Calculated properties

formula; symmetry; theory; remark; mean atomic volume [Å3/atom]; lab value
AlV2Re; Fm-3m, No. 225; PET-OMAD-S (machine-learned potential); -; 14; -
CrCS; Pmn21, No. 31; PBEsol; -; 11; -
Cd2Ti3O8; R-3m; MACE-MPA-0 (machine-learned potential); -; 13; -
Na3Pb2; Cmmm, No. 65; LDA; -; 29; -
BaSrZr2O6; P4/mmm, No. 123; SevenNet-0 (machine-learned potential); -; 15; -
Rb3Bi; P63/mmc, No. 194; PET-OMat-S (machine-learned potential); -; 54; -
tungsten diarsenide; C2/m, No. 12; PBE; -; 17; -
In3GaPSbAs2; Pm; PBEsol; -; 28; -
MgCo6Si5Ge; P-6m2, No. 187; r2SCAN; -; 12; -
CsK4; C2/m, No. 12; WC; -; 67; -
silica; I-4, No. 82; non-SCC DFTB (tight binding); doubtful; 15; SiO2 (P3221): volume 12.55 Å³/atom (diffraction)
HgZnSeTe; P3m1; SevenNet-l3i5 (machine-learned potential); -; 30; -
WSTe; P63mc, No. 186; MACE-MPA-0+D3(BJ) (machine-learned potential); -; 21; -
germanium antimonide; P63/mmc, No. 194; PBE; -; 25; -
hafnium oxide; Pca21, No. 29; PBEsol; -; 11; HfO2 (P21/c): volume 11.53 Å³/atom (diffraction)
MnSO4; Cmcm; r2SCAN; -; 12; volume 12.09 Å³/atom (diffraction)